Calculated properties

At the PET-OMat-S (machine-learned potential) level, intermetallic SrGa₆ (space group P4/mmm) shows a cell volume per atom of 21.7 A^3/atom. At the DFT (r2SCAN) level, stannite Cu2CdSnSe4 (space group I-42m) shows a cell volume per atom of 24.6 A^3/atom. Measurements on Cu2CdSnSe4 (I-42m) find a volume of 24.26 Å³/atom (diffraction). At the DFT (PBEsol) level, HfSi4C4Sn (space group Cm) (-3% biaxial strain in the (001) plane) shows a cell volume per atom of 13.1 A^3/atom. At the MACE-MPA-0+D3(BJ) (machine-learned potential) level, C6H11NO2 (space group Pna21) (at 2 GPa) shows a cell volume per atom of 7.9 A^3/atom. At the vdW-DF3-opt2 level, intermetallic Zr₂Co₂Ag (space group P4/mbm) shows a cell volume per atom of 15.9 A^3/atom. According to DFT (PBEsol), intermetallic W₃In (space group P4/mmm) has a cell volume per atom of 16.8 A^3/atom. At the PET-OMat-S (machine-learned potential) level, intermetallic TiMoCo₃Al₃ (space group P-4m2) shows a cell volume per atom of 13.1 A^3/atom. According to AM05, CaPdSn6 (space group P4/mmm) has a cell volume per atom of 27.6 A^3/atom.